formula, space group, case, measured, functional, remark, result
tetragonal Li2BaSiTe4, I-42m, -, -, DFT-HSE06, -, calculated lowest direct band-gap energy E_dir 1.414 eV
tetragonal rubidium gold carbide RbAuC2(110) surface, P4/mmm, 9.5 Å film, -, DFT-HSE06, -, calculated lowest direct band-gap energy E_dir 3.019 eV
orthorhombic zinc telluride ZnTe(010) surface, Pmmn, 13.2 Å film, bulk ZnTe (F-43m): band gap 2.26 eV, HSEsol, -, calculated lowest direct band-gap energy E_dir 2.275 eV
trigonal titanium platinum nickel germanide Ti3Pt2NiGe3, P3m1, -, -, DFT-HSE06, -, calculated lowest direct band-gap energy E_dir 1.722 eV; directional harmonic mean hole mass ⟨1/m_h*⟩⁻¹ 0.698 m₀
In2ZrCl6, C2/m, "(001) surface, 11.5 Å film", -, DFT-HSE06, -, calculated lowest direct band-gap energy E_dir 3.690 eV
rubidium sodium rhodium bromide Rb2NaRhBr6, -, "film, in (10-10) orientation,, about 13 Å thick (on the ordered crystal's own axes)", -, sX-LDA, -, calculated lowest direct band-gap energy E_dir 3.138 eV
trigonal ordered Cd0.25Zn0.75Se0.75Te0.25(11-20) surface, P3m1, 10.3 Å film, -, DFT-r2SCAN, -, calculated lowest direct band-gap energy E_dir 1.795 eV
tetragonal lead cadmium tin telluride Pb2CdSnTe4(110) surface, P4mm, 9.5 Å film, -, DFT-HSE06, -, calculated lowest direct band-gap energy E_dir 0.876 eV
HfSn3S4Se4, Cm, "sheet, 1 layer", -, HSE06+D3, -, calculated lowest direct band-gap energy E_dir 1.345 eV
monoclinic ordered CdS0.75Te0.25(010) surface, Cm, 8.5 Å film, -, HISS+SOC, -, calculated lowest direct band-gap energy E_dir 2.796 eV
monoclinic ordered Ga0.5Al0.5N(010) surface, Cm, 7.9 Å film, -, DFT-PBEsol, -, calculated lowest direct band-gap energy E_dir 2.215 eV
tetragonal TiGeO4(100) surface, I-4m2, 5.6 Å film, -, DFT-PBEsol, -, calculated lowest direct band-gap energy E_dir 2.477 eV
orthorhombic ordered Si0.5Sn0.5(001) surface, Pnnm, "10.6 Å film, hydrogen-capped", -, HSEsol, -, calculated lowest direct band-gap energy E_dir 1.713 eV
monoclinic zirconium titanium sulfide Zr2TiS6, C2/m, "2D sheet, 2 layers", -, HSE06+D3, -, calculated lowest direct band-gap energy E_dir 1.546 eV
Ta3O7F, Cmmm, "(010) surface, 10.7 Å film", -, DFT (LDA), -, calculated lowest direct band-gap energy E_dir 2.430 eV
monoclinic TiSn3S2Se6, Cm, "2D sheet, 2 layers", -, MS-B86bl, -, calculated lowest direct band-gap energy E_dir 0.882 eV
CaHgBr2, R-3m, "(11-20) surface, 18.7 Å film", -, DFT-HSE06, doubtful: the result may owe much to the strain of another method's geometry, calculated lowest direct band-gap energy E_dir 2.073 eV
orthorhombic tin zinc oxide Sn2ZnO3, Pmn2_1, "2D sheet, 2 layers", -, DFT-r2SCAN, -, calculated lowest direct band-gap energy E_dir 2.278 eV
tetragonal ordered CuIn0.5Al0.5Te2, I-4, -, -, HISS+SOC, -, calculated lowest direct band-gap energy E_dir 1.667 eV
cubic Rb2PoBr6(111) surface, Fm-3m, 18.7 Å film, -, DFT-r2SCAN, -, calculated lowest direct band-gap energy E_dir 2.943 eV
monoclinic BiSbS3, C2/m, "2D sheet, 1 layer", -, N12-SX, -, calculated lowest direct band-gap energy E_dir 2.154 eV
monoclinic Ca2GaGeAs(010) surface, P2_1/m, 8.3 Å film, -, DFT-r2SCAN, -, calculated lowest direct band-gap energy E_dir 0.204 eV
monoclinic barium palladium germanide Ba3Pd2Ge4(110) surface, C2/m, 4.0 Å film, -, HSE12s, -, calculated lowest direct band-gap energy E_dir 0.161 eV
tetragonal SnGeSi4(100) surface, I-4m2, "8.0 Å film, hydrogen-capped", -, DFT-HSE06, -, calculated lowest direct band-gap energy E_dir 1.473 eV; excess energy per unit surface area vs. the bulk and free H2 molecules 0.150 J m-2
Cs2RbAsF6, Fm-3m, -, -, DFT (LDA), -, calculated lowest direct band-gap energy E_dir 4.352 eV
Cd4ZnSe2Te3, R3m, "(11-20) surface, 6.6 Å film", -, DFT-HSE06, -, calculated lowest direct band-gap energy E_dir 2.305 eV
Fr2TlRhF6, Fm-3m, "(110) surface, 13.1 Å film", -, DFT-r2SCAN, -, calculated lowest direct band-gap energy E_dir 2.018 eV
tetragonal strontium telluride SrTe3, P-42_1m, -, -, DFT-HSE06, -, calculated lowest direct band-gap energy E_dir 1.276 eV
hexagonal ordered Ba0.5Ca0.5S, P6_3/mmc, -, -, HISS, -, calculated lowest direct band-gap energy E_dir 4.088 eV
orthorhombic ordered Mg0.4Zn0.6S0.2Se0.8(100) surface, Imm2, 8.0 Å film, -, GAM, -, calculated lowest direct band-gap energy E_dir 2.313 eV
trigonal K6O2Se(11-20) surface, P-31m, 10.3 Å film, -, HISS+SOC, -, calculated lowest direct band-gap energy E_dir 2.132 eV
tetragonal InGa2As2Sb(100) surface, I-4m2, 4.2 Å film, -, DFT-HSE06, -, calculated lowest direct band-gap energy E_dir 1.455 eV